Calculated properties

trigonal AuCuSn2 (No. 164) (+2.4% uniaxial deformation along [0001]) was studied in GGA-PBE, where its DOS within ~0.2 eV of E_F equals 0.328 states/eV per atom and its Fermi-surface average of v_F equals 11.54 10⁵ m/s.

Within r²SCAN, LiAsF6 (R-3) (-3% uniaxial strain along [11-20]) is found to have a theoretical minimum direct band gap of 5.906 eV.

Within GGA-PBE, rhombohedral Pb2Pd3Ga (No. 166) is found to have a cell volume per atom of 19.5 Å³/atom.

trigonal HfSi3C2Ge2 (No. 156) (external pressure of 4 GPa) was studied in GGA-PBE, where its cell volume per atom equals 14.6 Å³/atom.

cubic MgY2Se4 (No. 227) was studied in GGA-PBE, where its theoretical band gap E_g equals 1.33 eV.

Pt8In2Te (P4/mmm) (-1.5% biaxial strain in the (001) plane) was studied in GGA-PBE, where its theoretical band gap E_g equals 0.00 eV.

trigonal WMo2 (No. 164) (+2.4% uniaxial deformation along [0001]) was studied in PET-OMAD-S (machine-learned potential), where its energy relative to the unstrained structure equals 6.321 meV atom⁻¹ and its uniaxial stress (tension positive) equals 5.258 GPa.

Within PET-MAD-S 1.6 (machine-learned potential), cubic ordered GaP0.5Sb0.5 (No. 216) is found to have an energy difference ΔE with respect to the R3m ordered configuration of 0.710 meV atom⁻¹.

tetragonal CsMnSb (No. 129) was studied in PBE+U, where its theoretical band gap E_g equals 0.88 eV.

Within r2SCAN+SOC, TaNb3N4 (R-3m) (at 7.5 GPa) is found to have a DOS within ~0.2 eV of E_F of 0.423 states/eV per atom.

orthorhombic SnSi2N4 (No. 74) was studied in r2SCAN+rVV10, where its m_h* (harmonic average over directions) equals 0.635 mₑ.

Within GGA-PBEsol, orthorhombic Al3P2As (No. 44) is found to have an enthalpy of formation of -0.52 eV per atom.

Within r²SCAN, trigonal Ru6CN2 (No. 149) (remark: doubtful: it includes the strain energy of another functional's geometry) is found to have an enthalpy of formation of 0.35 eV per atom.

trigonal GaB2AsSb2 (No. 156) was studied in HSE, where its theoretical band gap E_g equals 0.00 eV.

cubic ZrSi (No. 225) was studied in r2SCAN+rVV10, where its DOS within ~0.2 eV of E_F equals 0.219 states/eV per atom, its Fermi-surface average of v_F equals 4.686 10⁵ m/s, its Voigt–Reuss–Hill shear modulus equals 50.37 GPa, its Young's modulus E in the Hill approximation equals 132.3 GPa, its elastic constant C11 equals 270.6 GPa and its elastic constant C12 equals 41.89 GPa.

orthorhombic Y2AlSi2 (No. 71) (under biaxial strain of +1.5% in the (001) plane, other dimensions fixed) was studied in GGA-PBE, where its DOS within ~0.2 eV of E_F equals 0.482 states/eV per atom.

tetragonal Zr4CP4 (No. 139) was studied in LDA, where its cell volume per atom equals 23.1 Å³/atom.

stishovite (SiO2) (No. 136) was studied in PET-OMat-S (machine-learned potential), where its cell volume per atom equals 8.0 Å³/atom. Measurements on it find a volume of 7.77 Å³/atom (diffraction).

Within LDA, 1T-PtSe2 (P-3m1) is found to have a DOS within ~0.2 eV of E_F of 0.251 states/eV per atom, a Fermi-surface average of v_F of 4.718 10⁵ m/s, a Voigt–Reuss–Hill shear modulus of 40.15 GPa, a Young's modulus E in the Hill approximation of 102.9 GPa, an elastic constant C11 of 190.7 GPa and an elastic constant C12 of 72.22 GPa.

rhombohedral LaYAl2O6 (No. 155) was studied in GW (G0W0 from PBE), where its theoretical minimum direct band gap equals 6.942 eV.

monoclinic SiGe5 (No. 4) was studied in PET-MAD-S 1.6 (machine-learned potential), where its min. optical phonon freq. at Γ (imag. as negative) equals 61.78 1/cm.

fcc Rh (external pressure of 5 GPa) was studied in GGA-PBEsol, where its DOS within ~0.2 eV of E_F equals 1.222 states/eV per atom, its Fermi-surface average of v_F equals 6.394 10⁵ m/s and its melting point equals 2411 K. In experiments on Rh (fcc, Fm-3m) at ambient pressure, the melting point is 2239 K.

SrFe2HfO6 (R32) was studied in r²SCAN, where its magnetic moment equals 1.00 μ_B/atom.

Within HSE06@PBE, Ga5AlN6 (P3m1) (+1.2% biaxial strain in the (0001) plane) is found to have a theoretical minimum direct band gap of 3.357 eV.

Within GGA-PBE, Co2SSb2O (Pm) (+1.5% biaxial strain in the (010) plane, other dimensions held) (remark: doubtful) is found to have a DOS within ~0.2 eV of E_F of 0.246 states/eV per atom.

Within GGA-PBEsol, monoclinic In2GaAl3N6 (No. 8) ([100], [010] shear strain component = +3%) is found to have a mean nearest-neighbour (NN) spacing of 1.938 Å, a shortest Ga nearest-neighbour distance of 1.937 Å and a distance from Ga to its farthest first-shell neighbor of 2.019 Å.

Hf2ZrTi2N5 (Imm2) was studied in GGA-PBEsol, where its enthalpy of formation equals -1.94 eV per atom.

Within GGA-PBE, LaRu3Si2 (P6/mmm) is found to have a cell volume per atom of 16.9 Å³/atom. In the lab, LaRu3Si2 (P63/m) shows a volume of 16.55 Å³/atom (diffraction).

Within PET-OMat-S (machine-learned potential), tetragonal CrFePt2 (No. 123) is found to have an elastic constant C44 of 170.6 GPa, a maximum phonon frequency at Γ (simulation cell) of 293.0 1/cm, a ν (Hill average) of 0.172, a longitudinal sound velocity v_l (polycrystalline) of 4.746 km/s, a transverse wave speed c_T in a polycrystalline solid of 2.988 km/s and a Debye temperature Θ_D from the average sound velocity of 413.1 K.

Within GGA-PBEsol, orthorhombic LiAgS2 (No. 58) (+1.5% uniaxial deformation along [001]) is found to have a distance from Ag to its farthest first-shell neighbor of 2.395 Å and a mean transverse strain ε_trans of -0.633 %.

wurtzite HgTe (relaxed from Cmc2_1) was studied in optB88-vdW, where its theoretical band gap E_g equals 0.00 eV. As measured, HgTe (phase not stated) has a band gap of 0.0 eV (zero-gap material).

Within GGA-PBEsol, ZrTl (P4/nmm) is found to have an enthalpy of formation of -0.02 eV per atom.